| compound | space group | case | expt. | method | remark | result |
|---|---|---|---|---|---|---|
| Sr4S3(10-11) slab | No. 166 | film 3.6 angstroms in thickness | - | PET-MAD-S 1.6 (machine-learned potential) | - | surface energy 0.71 J/m2 |
| Mg2Ta2Ir3 | No. 166 | neutral Ta_Mg defect, 28-atom supercell, elemental reference states | - | DFT-HSE06 | doubtful: it includes the strain energy of another functional's geometry | formation energy 0.33 eV |
| KCrS2O8 | No. 147 | Se_S defect, on 1 of 6 sublattice sites | - | WC | - | net spin moment of the cell 9 μB; largest spin moment on one atom 2.697 μB |
| chalcopyrite CuGaTe2 | I-42d | V substituting for Cu, 1 in 10 | - | DFT-PBEsol | - | net spin moment of the cell 3.926 μB; largest spin moment on one atom 2.638 μB |
| Pb4SSe2Te(110) slab | No. 123 | film 9.2 angstroms in thickness | - | HISS+SOC | - | calculated smallest direct gap 0.286 eV |
| chalcopyrite cadmium germanium arsenide | - | Zn_Cd defect, on 1 of 10 sublattice sites | - | DFT-r2SCAN | - | substitution energy -0.18 eV |
| Mg8In | No. 139 | neutral N_i defect, 27-atom supercell, Mg-rich conditions | - | DFT-HSE06 | doubtful: it includes the strain energy of another functional's geometry | formation energy -1.04 eV |
| Y2CuO4(110) slab | No. 64 | film 4.9 angstroms in thickness | - | HISS | - | calculated band gap 0.00 eV |
| SnSi3 | No. 6 | Pb_Sn defect (site 3 of 3), on 1 of 6 sublattice sites | - | PET-MAD-S 1.6 (machine-learned potential) | - | substitution energy 0.58 eV |
| ScAgCuAl | F-43m | Cd substituting for Al, 1 in 8 | - | PET-MAD-S 1.6 (machine-learned potential) | - | substitution energy 0.49 eV |
| Y2FeIr4P3 | No. 21 | Au_Ir defect (site 2 of 3), on 1 of 12 sublattice sites | - | MS0 | - | density of states within about 0.4 eV of the Fermi level 0.375 states/eV per atom; spin polarisation near the Fermi level 13.61 %; net spin moment of the cell 7.59 μB; largest spin moment on one atom 2.451 μB |
| Ag7Cu3(101) slab | No. 123 | film 8.4 angstroms in thickness | - | SOGGA | - | density of states within about 0.2 eV of the Fermi level 0.341 states/eV per atom |
| Cs4Ac3YTe8 | No. 12 | - | - | MACE-MPA-0 (machine-learned potential) | - | bulk modulus 24 GPa |
| MnPtCu2 | I4/mmm | Ga substituting for Cu, 6.25% Ga | - | DFT-HSE06 | - | density of states within about 0.4 eV of the Fermi level 0.264 states/eV per atom; spin polarisation near the Fermi level -16.66 %; net spin moment of the cell 35.86 μB; largest spin moment on one atom 4.357 μB |
| Zr2PtGa2 | P4/mbm | neutral Pt vacancy, 30-atom cell | - | DFT-PBEsol | - | density of states within about 0.4 eV of the Fermi level 0.527 states/eV per atom |
| Ta4GaGeC2 | P-6m2 | - | - | DFT-r2SCAN | - | density of states within about 0.4 eV of the Fermi level 0.369 states/eV per atom |
| NbCr | Pm-3m | (110) surface, 6.5 Å film | - | MACE-MPA-0 (machine-learned potential) | - | surface energy 2.10 J/m2 |
| Sc4Zn(101) slab | No. 139 | film 6.4 angstroms in thickness | - | HSE12 | - | calculated band gap 0.00 eV |
| Si2Sb2TeS5 | No. 1 | - | - | rev-vdW-DF2 | - | median energy of the optical transitions 3.264 eV; energy of mixing from SiSbTe3 and SiSbS3 in the R-3 structure 7.007 meV/atom; hole mass (harmonic mean over directions) 0.869 m_e |
| Y2PTe | No. 160 | - | - | DFT (LDA) | doubtful: it includes the strain energy of another functional's geometry | formation energy -1.61 eV/atom |
| V2MnPd8(100) slab | No. 12 | film 13.2 angstroms in thickness | - | DFT-r2SCAN | - | work function 4.08 eV |
| AlVO4 | F-43m | Pb substituting for Al, 1 in 8 | - | r2SCAN+rVV10 | - | net spin moment of the cell 1 μB; largest spin moment on one atom 0.150 μB |
| Cd2STe | No. 6 | - | - | DFT-HSE06 | - | calculated widest gap near the Fermi level 0.962 eV; calculated gap between filled and empty levels 0.962 eV |
| Pb6S2SeTe3 | No. 12 | neutral V_S defect, simulation box of 36 atoms | - | M08-HX | - | calculated gap between filled and empty levels 2.242 eV |
| PZT 50/50 | No. 8 | neutral V_Zr defect, 40-atom supercell, elemental reference states | - | MACE-MPA-0 (machine-learned potential) | - | formation energy 12.57 eV |
| Ga4NP2As | Cm | (010) surface, 7.4 Å film | - | DFT-r2SCAN | - | electron affinity 3.85 eV |
| IrCu | C2/m | (100) surface, 17.1 Å film | - | r2SCAN+SOC | - | surface energy 1.92 J/m2 |
| Y5IrZn4(110) slab | No. 123 | film 4.9 angstroms in thickness | - | DFT-HSE06 | - | work function 3.25 eV |
| Hf6IrSb2 | No. 157 | Bi_Sb defect, on 1 of 6 sublattice sites | - | optB88-vdW | - | density of states within about 0.4 eV of the Fermi level 0.664 states/eV per atom |
| Ba2BiSbO6 | No. 12 | - | volume 15.54 Å³/atom (diffraction) | DFT-r2SCAN | - | volume 15.7 Å³/atom |
| Ti2Ir9Ni | No. 123 | neutral V_Ni defect, 48-atom supercell, elemental reference states | - | DFT-PBEsol | - | formation energy 1.94 eV |
| YNb3Fe8 | No. 156 | neutral V_Nb defect (next to 12 Fe and 4 Nb), simulation box of 36 atoms | - | DFT-r2SCAN | - | density of states within about 0.4 eV of the Fermi level 0.763 states/eV per atom; spin polarisation near the Fermi level 1.09 %; net spin moment of the cell 45.36 μB; largest spin moment on one atom 2.667 μB |